Calculated properties

hexagonal Ba$_3$Ir$_2$O$_9$ [P6$_3$/mmc]
functional: DFT-HSE06
calculated minimum direct energy gap: 2.25 eV

monoclinic MgGe$_3$Te$_4$ [Cm]
functional: DFT-HSE06
calculated minimum direct energy gap: 0.90 eV

orthorhombic Na$_2$PdH$_4$ [Cmce]
functional: DFT-HSE06
calculated minimum direct energy gap: 1.30 eV

triclinic Sc$_4$Ti$_3$O$_{12}$ [P$\bar{1}$]
functional: DFT-HSE06
calculated minimum direct energy gap: 4.53 eV

Sr4Sb2Se [Cc]
functional: DFT-HSE06
calculated minimum direct energy gap: 1.74 eV

rhombohedral BaPbHf$_2$(BO$_3$)$_4$ [R$\bar{3}$c]
functional: DFT-HSE06
calculated minimum direct energy gap: 5.72 eV
calculated electronic band gap E$_g$ with SOC included: 5.09 eV

BaTh2GeNb2O12 [C2/c]
functional: DFT-HSE06
calculated minimum direct energy gap: 5.31 eV

tetragonal CHB [P4/nmm]
functional: DFT-HSE06
calculated minimum direct energy gap: 2.31 eV

rhombohedral Sc$_3$Al$_5$O$_{12}$ [R3]
functional: DFT-HSE06
calculated minimum direct energy gap: 7.04 eV
crystallographic density D$_x$: 4.04 g/cm³
formation energy with respect to competing phases: 68 meV atom⁻¹

tetragonal MgZnTe$_2$ [I$\bar{4}$2d]
functional: DFT-HSE06
calculated minimum direct energy gap: 2.79 eV

Ni2In-type CaF$_2$
functional: DFT-HSE06
calculated minimum direct energy gap: 8.32 eV
lab value: CaF2 (Fm-3m): smallest direct gap 12.1 eV (far-UV reflectance)

orthorhombic Tb$_5$O$_4$F$_7$ [Aem2]
functional: DFT-HSE06
remark: 4f levels left out
calculated minimum direct energy gap: 6.29 eV